With hybrid DFT (HSE06), we obtain for tetragonal Sn2Ge5Si5 in No. 115 a calculated widest gap near the Fermi level of 0.840 eV and a calculated gap between filled and empty levels of 0.840 eV.
Calculations on orthorhombic PdRaO2 in No. 63 with hybrid DFT (HSE06) yield a calculated widest gap near the Fermi level of 2.537 eV and a calculated gap between filled and empty levels of 2.537 eV.
Calculations on a K-on-Cs substitution (K_Cs) (18-fold site) in monoclinic Bi2PdCs2 in No. 15 (1/12 substitution) with hybrid DFT (HSE06) yield a calculated widest gap near the Fermi level of 1.018 eV and a calculated gap between filled and empty levels of 1.018 eV.
With WC, we obtain for CdZnS2 in P-4m2 a calculated widest gap near the Fermi level of 1.487 eV and a calculated gap between filled and empty levels of 1.487 eV.
With r2SCAN+D3(BJ), we obtain for Cu substituting for Mg in Mg2V2O7 in C2/c (1 in 8) a calculated widest gap near the Fermi level of 1.490 eV and a calculated gap between filled and empty levels of 1.490 eV.
Measurements on undoped Sr2SnO4 (Cmce) find an optical gap of 4.6 eV (roughly, at an unstated temperature, by optical absorption). With hybrid DFT (HSE06), we obtain for a Ge-on-O substitution (Ge_O) (site 1 of 3) in tetragonal distrontium stannate in No. 138 (1/16 substitution) (remark: doubtful) a calculated widest gap near the Fermi level of 1.100 eV, a net spin moment of the cell of 0.500 μB and a largest spin moment on one atom of 0.275 μB.
With DFT-LDA, we obtain for tetragonal Mg2NaRbP2 in No. 99 a calculated widest gap near the Fermi level of 1.050 eV and a calculated gap between filled and empty levels of 1.050 eV.
With OFR2, we obtain for a Sb-on-Te substitution (Sb_Te) (site 3 of 4) in monoclinic CsTe4 in No. 14 (1/32 substitution) a calculated widest gap near the Fermi level of 0.439 eV and a calculated gap between filled and empty levels of 0.000 eV.
Calculations on a Te-on-P substitution (Te_P) (site 1 of 2) in monoclinic Al2Ga3P2As3 in No. 8 (1/6 substitution) with hybrid DFT (HSE06) yield a calculated widest gap near the Fermi level of 2.038 eV and a calculated gap between filled and empty levels of 0.000 eV.
In experiments on undoped BiOBr (P4/nmm), the band gap is 2.65 eV (powder, diffuse-reflectance absorption edge). Calculations on a neutral O vacancy in tetragonal BiOBr in P4/nmm (24-atom cell) with r2SCAN-L yield a calculated widest gap near the Fermi level of 1.796 eV and a calculated gap between filled and empty levels of 1.796 eV.
With GW (G₀W₀@r2SCAN), we obtain for Sn substituting for W in SrWO4 in C2/c (1 in 4) a calculated widest gap near the Fermi level of 3.868 eV and a calculated gap between filled and empty levels of 1.957 eV.
With hybrid DFT (HSE06), we obtain for a Sn-on-Se substitution (Sn_Se) in rhombohedral Ag3NO3Se in No. 161 (1/4 substitution) a calculated widest gap near the Fermi level of 0.892 eV, a calculated gap between filled and empty levels of 0.323 eV, a net spin moment of the cell of 2 μB and a largest spin moment on one atom of 0.312 μB.